Calculated properties

According to r²SCAN+U, Li5VO2F4 (P-3m1) has a volume of 8 Å³/atom. According to r²SCAN+rVV10, YNiCu₄ intermetallic (P6̄m2) has a theoretical density of 7.93 g cm⁻³, an energy relative to the most stable decomposition products of -6 meV per atom, an energy of cohesion of 4.51 eV atom⁻¹ and a DOS at EF of 0.52 per eV per atom. At the r²SCAN level, lithium calcium beryllium nitride (Li₂CaBeN₂) (P4̄2₁m) shows a magnetic moment of 0.0 μ_B/atom. At the r²SCAN level, sodium antimonide (NaSb) (P4/mmm) shows a magnetic moment of 0.0 μ_B/atom. According to r²SCAN+rVV10, CsHSO₄ (P2₁/m) has a magnetic moment of 0.0 μ_B/atom. At the HSE06 level, Rb₂CdSe₂O₆ (R3̄m) shows a magnetic moment of 0.0 μ_B/atom. At the PBEsol level, TiBeB (P63/mmc) shows a logarithmically averaged phonon energy ħω_log of 40.4 meV and a λep⟨(ħω)²⟩ of 664 meV². According to r²SCAN, lithium calcium germanide (LiCaGe) (Pnma) has a magnetic moment of 0.0 μ_B/atom. At the HSE06 level, lead platinum selenide (PbPtSe₂) (P3̄m1) shows a ΔHf of -0.5 eV atom⁻¹. At the r²SCAN+rVV10 level, Hg₂BOF₃ (Cm) shows a ΔHf of -2.0 eV atom⁻¹. At the r²SCAN+rVV10 level, TaSeF₃ (Imm2) shows a magnetic moment of 0.0 μ_B/atom. At the r²SCAN level, BaTiO3 (Cmc21) shows an ω_max(Γ) without LO-TO splitting of 748 cm⁻¹, a position of the strongest Raman peak between 120 and 400 cm⁻¹ of 233 cm⁻¹, an absolute Raman efficiency of the dominant line in the 120–400 cm⁻¹ window of 1293.6 10⁻⁹ per cm and steradian, a combined scattering efficiency of all Raman peaks from 120 to 400 cm⁻¹ (longitudinal optical phonons omitted) of 6492.1 10⁻⁹ per cm and steradian and an area fraction of the most intense Raman band in the 120–400 cm⁻¹ range among all bands above 50 cm⁻¹ (excluding longitudinal modes) of 16 %. In experiments on BaTiO3 (tetragonal perovskite, P4mm), the highest zone-centre phonon is 520 cm⁻¹ (powder, 300 K, Raman spectroscopy). According to r²SCAN, sodium zinc niobium oxide (NaZnNb₃O₉) (Cc) has a volume of 12 Å³/atom. According to r²SCAN, for one domain at 0 K, defect chalcopyrite CdAl2Se4 (I-4) has an abs(d33) of 0.0 pC/N. According to r²SCAN, Li₃CoNi₃Al₇ intermetallic (R3̄) has a largest atomic magnetic moment of 1.05 μB, a Js of 0.00 T, a magnitude of the spin polarisation P at the Fermi energy of 0.0 % and an energy of the lowest non-ferromagnetic order relative to the ferromagnetic state of -10 meV per magnetic atom. According to r²SCAN, CsB₃H₈ (Fmm2) has a ΔHf of -0.3 eV atom⁻¹. According to r²SCAN+rVV10, potassium mercury telluride (K₂HgTe₂) (I4/mmm) has a theoretical smallest valence-to-conduction band separation at the same k-point of 1.89 eV. At the rev-vdW-DF2 level, pilsenite (Bi₄Te₃) shows a volume of 35 Å³/atom. Experimentally, it has a volume of 34.22 Å³/atom (diffraction). According to r²SCAN, lithium silver bismuth oxide (Li₆AgBiO₆) (R3̄m) has a hole effective mass in the heaviest direction of 1.99 m_0, a VB1–VB2 splitting at the VBM of 0.46 eV, a minimum energy separation to the next conduction band for states near the CBM of 2.91 eV, a smallest energy separation to the next band among states near the valence band maximum of 0.03 eV, an absolute CBM offset between spin channels of 0.00 eV and an absolute VBM offset between spin channels of 0.00 eV. According to r²SCAN, sodium niobium oxide (Na₅NbO₅) (C2/c) has a theoretical smallest valence-to-conduction band separation at the same k-point of 3.15 eV. At the r²SCAN+rVV10 level, lithium lanthanum iodide (Li₂LaI₃) (R3̄m) shows a volume of 28 Å³/atom. At the r²SCAN+rVV10 level, Lu₂HBr₂ (R3̄m) shows a magnetic moment of 0.1 μ_B/atom. According to r²SCAN, SiB₆ (R3̄m) has a total solar absorptance of a smooth, flat surface of 63 %, a Q_LSP (−ε′/ε″) at 555 nm of 0.00, an optical reflectance for 555 nm light of 28 %, a visible light transmittance of a film 10 nm thick of 64 %, a 555 nm reflectivity contrast between light polarizations of 8 points and an Ep,mid/Ep,max of the three principal plasma energies of 1. According to vdW-DF3-opt2, ilmenite TiCdO₃ has a magnetic moment of 0.0 μ_B/atom. At the r²SCAN level, sodium copper antimonide (NaCu₄Sb₂) (R3̄m) shows a spectral bandwidth of optical hyperbolicity of 0.96 eV, a C* of 1, a L* of 72, an a* of 0.00, a CIELAB b* of 0.00 and a lowest plasma energy ħω_p over all polarisations of 0.57 eV. According to r²SCAN, LiSbSe2 (Fd-3m) has a me* of 0.29 m_0. According to r²SCAN+rVV10, NbOBr₃ (P4̄2₁m) has a volume of 26 Å³/atom. According to r²SCAN, delafossite ScCuO₂ (R3̄m) has a theoretical density of 4.59 g cm⁻³, an energy relative to the most stable decomposition products of 10 meV per atom and an energy of cohesion of 5.99 eV atom⁻¹. At the r²SCAN+rVV10 level, Ge7Si (P-43m) shows a min. optical phonon freq. (Γ point) of 81 cm⁻¹ and a highest Γ-point phonon frequency including LO–TO splitting of 390 cm⁻¹. According to r²SCAN, InCuSr₂O₃S (P4/nmm) has a ΔHf of -2.1 eV atom⁻¹. According to r²SCAN+rVV10, Hg3Cl2 (I4/mmm) has a theoretical density of 7.06 g cm⁻³, an energy relative to the most stable decomposition products of 102 meV per atom and an energy of cohesion of 1.46 eV atom⁻¹. According to r²SCAN, indium hafnium chloride (In₂HfCl₆) (Fm3̄m) (temperature: 600, doping: 21) has a conductivity effective mass m*c at 600 K for an electron concentration of 10²¹ cm⁻³ of 2.38 m_0, a Nv*K* (n-type, n = 10²¹ cm⁻³, T = 600 K) of 2.7, a maximum n-type power factor along the best axis at 600 K (τ = 10 fs) of 45.4 μW/(cm K²), a m*_cond (p = 10²¹ cm⁻³, T = 600 K) of 1.16 m_0, a Nv*K* at 600 K for a hole density of 10²¹ cm⁻³ of 2.0 and a doping-optimized p-type power factor along the most favorable axis at 600 K for a 10 fs scattering time of 29.7 μW/(cm K²).